DFT results

Formula & Space group & Case & Method & Remark & Result & observed \\
\hline
monoclinic WNbSi$_4$ & C2/m & (1 0 0) surface plane, 16.0 Å film & PET-OMAD-S (machine-learned potential) & - & surface energy 2.1 J/m2 & - \\
Ge2BiSbTeSe4 & Cm & - & PBEsol & - & density 6.285 g/cm³; mean distance to the nearest neighbour 2.674 Å; lattice constant a 12.85 Å; lattice constant b 5.771 Å; lattice constant c 9.110 Å; β of the conventional cell 134.0 ° & - \\
α-stannous oxide & - & sheet, 2 layers & vdW-DF-C09 & - & ionization energy 4.4 eV & SnO (P4/nmm): ionisation energy = 4.65 eV (film, p-type, measured in air, photoelectron spectroscopy in air) \\
orthorhombic Al$_2$InP$_2$As & Imm2 & - & PBEsol & - & formation energy -0.4 eV/atom & - \\
titania-II & Pbcn & v$_{\mathrm{O}}^{0}$ defect, 24-atom cell & r2SCAN & - & mean outward shift of the defect site's first shell of neighbours 0.081 Å; largest shift of a host atom 0.234 Å & - \\
orthorhombic Co$_2$Pd$_4$Si$_3$ & Amm2 & (0 1 0) surface plane, 20.6 Å film & r2SCAN & doubtful & work function 4.7 eV & - \\
trigonal In$_3$PAs$_2$ & P3m1 & (11$\bar{2}$0) surface plane, 8.5 Å film & PBEsol & - & ionization energy 5.0 eV & - \\
Na2CdSnS4 & I-42m & (001) surface, 13.1 Å film & PBE & - & electron affinity 5.3 eV & - \\
monoclinic SnHfO$_4$ & C2/m & - & optB88-vdW & - & formation energy -2.8 eV/atom & - \\
B2 NiAl & Pm-3m & - & LDA & doubtful: it includes the strain energy of another functional's geometry & formation energy -0.7 eV/atom & formation enthalpy = -28.1 kcal/mol (298 K) \\
Cu2O & Pn-3m & N substituting for O, 12.5% N & PBEsol+D3 & - & calculated widest gap near the Fermi level 0.575 eV; calculated gap between filled and empty levels 0.000 eV & undoped Cu2O (cuprite, Pn-3m): band gap = 2.1 eV \\
orthorhombic PbBr$_2$ (lead(II) bromide) & Pnma & sheet, 1 layer & rev-vdW-DF2 & - & ionization energy 7.2 eV & - \\
monoclinic ordered Ta$_{0.25}$Nb$_{0.75}$N & C2 & - & HSE06@PBE & - & calculated band gap 0.8 eV & - \\
monoclinic Au$_3$Pd$_2$ & C2/m & (1 0 0) surface plane, 4.0 Å film & EAM (force field) & - & surface energy 1.3 J/m2 & - \\
rhombohedral ScLiS$_2$ & R$\bar{3}$m & Sb$_{\mathrm{S}}$ defect, 1 in 14 & PBE & - & substitution energy 4.0 eV & - \\
monoclinic WSeS (tungsten sulfoselenide) & C2/m & sheet, 1 layer & PBE0@PBE & - & calculated band gap 3.0 eV & WSeS (P3m1): optical gap = 1.9 eV (film, 1 layer, 0 K, photoluminescence) \\
rhombohedral PbInTe$_2$ & R$\bar{3}$m & Cl$_{\mathrm{Te}}$ defect, 25% Cl & LDA & doubtful & density of states within about 0.4 eV of the Fermi level 0.326 states/eV per atom & - \\
TiNbRu4Al2 & R-3m & neutral Ru vacancy (next to 4 Al, 3 Nb and 1 Ti), 32-atom cell & PBE & - & mean outward shift of the defect site's first shell of neighbours -0.036 Å; largest shift of a host atom 0.071 Å & - \\
monoclinic ordered Ge$_{0.2}$Si$_{0.8}$ & C2/m & Ge$_{\mathrm{Si}}^{0}$ defect (site 1 of 4), 30-atom cell, Si-rich & LDA & doubtful: it includes the strain energy of another functional's geometry & formation energy -0.1 eV & - \\
monoclinic Si$_6$C$_5$Ge & Cm & As$_{\mathrm{C}}$ defect (site 3 of 5), 1 in 15 & PBE+D3 & - & density of states within about 0.4 eV of the Fermi level 0.161 states/eV per atom & - \\
W$_2$Ta & - & (10-10) film, about 8 Å thick ({211} on the underlying cubic axes), with Mo for the outermost W & PBE & - & mean distance to the nearest neighbour 2.611 Å; height between the outermost atoms 6.162 Å; distance from a replaced site to the nearest atom of the rest of the film 2.560 Å & - \\
hexagonal TlAlS$_2$ & P6$_3$/mmc & In$_{\mathrm{Al}}$ defect, 1 in 8 & mBJ & - & calculated widest gap near the Fermi level 0.883 eV; calculated gap between filled and empty levels 0.883 eV & - \\
MoTe4Br & P-1 & sheet, 2 layers & PBE+D3(BJ) & - & mean distance to the nearest neighbour 2.762 Å; height between the outermost atoms 10.95 Å; mean spacing of the layers 6.455 Å & - \\
InAlSbAs & P3m1 & (11-20) surface, 10.9 Å film & PBEsol0 & - & calculated smallest direct gap 1.992 eV & - \\